magnesium bromide (MgBr2) in R-3m, No. 166, using the MgCl2 cell parameters; r2SCAN+D3(BJ); calculated lowest direct band-gap energy E_dir 5.806 eV [measured: unstrained MgBr2 (P-3m1): band gap = 8.2 eV]
ordered Cd0.2Zn0.8Te in P3m1, No. 156, (0001) in-plane biaxial strain of -1%; DD-RSH-CAM; calculated lowest direct band-gap energy E_dir 2.143 eV
TiCsO6I in P312, No. 149, -3% biaxial strain in (0001), no Poisson relaxation; WC; calculated lowest direct band-gap energy E_dir 2.307 eV
zinc-blende gallium nitride, under an applied pressure of 4 GPa; HSE06; calculated lowest direct band-gap energy E_dir 3.202 eV [measured: GaN (zincblende, F-43m) at ambient pressure: band gap = 3.3 eV (direct)]
ordered CdSn0.5Si0.5Sb2 in I-4, No. 82; TASK; calculated lowest direct band-gap energy E_dir 0.547 eV
ordered AuAlSe1.5Te0.5 in C2, No. 5; LDA; calculated lowest direct band-gap energy E_dir 0.969 eV
CdGaSbSe in R3m, -3% biaxial strain in the (0001) plane, other dimensions held; r2SCAN0; calculated lowest direct band-gap energy E_dir 1.842 eV
GaKGeSeS3 in P1, No. 1; LDA; calculated lowest direct band-gap energy E_dir 2.358 eV
ZrSiC2 in P6_3mc, No. 186, -2.25% biaxial strain in (0001), no Poisson relaxation; r2SCAN; calculated lowest direct band-gap energy E_dir 1.095 eV
Al2GaN3 in P6_3mc, No. 186, (0001) in-plane biaxial strain of -1%; PBEsol; calculated lowest direct band-gap energy E_dir 3.197 eV [measured: Al2GaN3 (alloy, P63mc): band gap = 4.87 eV (film, optical transmittance and reflectance)]
MgSe in P42/mnm, -0.8% biaxial strain in the (100) plane; M06; calculated lowest direct band-gap energy E_dir 4.428 eV [measured: unstrained MgSe (zinc blende, F-43m): band gap = 4.05 eV (300 K)]
BeNaAs in P-6m2, No. 187; PBEsol; calculated lowest direct band-gap energy E_dir 1.208 eV
ordered SbSeBr0.25Cl0.75 in P3m1, No. 156, -3.6% [1-100] uniaxial strain; HSE06+D3(BJ); calculated lowest direct band-gap energy E_dir 1.519 eV
Sc3In3GaN7 in R3m, -1% biaxial strain in the (0001) plane; HSE06; calculated lowest direct band-gap energy E_dir 1.994 eV
ReK2RbO4 in I-4, No. 82, +1.6% biaxial strain in (001), no Poisson relaxation; LC-ωPBE; calculated lowest direct band-gap energy E_dir 9.203 eV; energy relative to the unstrained structure 3.002 meV/atom; mean biaxial stress (tension positive) 1.461 GPa
LiSi2As3 in Imm2; r2SCAN+SOC; calculated lowest direct band-gap energy E_dir 0.365 eV
GaPOS3 in P1, +2.4% uniaxial strain along [001]; r2SCAN+rVV10; calculated lowest direct band-gap energy E_dir 3.408 eV
Ba3Sc4O9 in R-3, +3% biaxial strain in the (11-20) plane; DD-r2SCANH; calculated lowest direct band-gap energy E_dir 5.934 eV
CdCu2SiSeTe3 in Cm, No. 8, [100] axis strained by -3%, remaining dimensions unchanged; HSE06; calculated lowest direct band-gap energy E_dir 1.340 eV; energy relative to the unstrained structure 7.079 meV/atom; stress along the uniaxial loading direction (positive for tension) -2.885 GPa
SnCu2Br6 in R-3, No. 148, under an applied pressure of 4 GPa; HSE06+D3; calculated lowest direct band-gap energy E_dir 1.827 eV
Ga4SnSb2Se in I-42m; mBJ; calculated lowest direct band-gap energy E_dir 0.619 eV
cubic cadmium telluride, (111) in-plane biaxial strain of -2%; HSE06; calculated lowest direct band-gap energy E_dir 1.522 eV [measured: unstrained CdTe (sphalerite, F-43m): band gap = 1.5 eV (at Γ)]
Zn2HgPbS4 in R3m, No. 160, using the CdHgZn2S4 cell parameters; r2SCAN+rVV10; calculated lowest direct band-gap energy E_dir 1.571 eV
Ba4SbCl5 in Immm, No. 71; N12; calculated lowest direct band-gap energy E_dir 1.335 eV